DFT results

Pd (space group Fm-3m) / GFN1-xTB (tight binding) / mean atomic volume 15.8 Å3/atom [measured: volume 14.75 Å³/atom (diffraction)]
Hf5 N6 Ta1 (space group P2/m) / PET-OMat-S (machine-learned potential) / heat of formation -1.66 eV/atom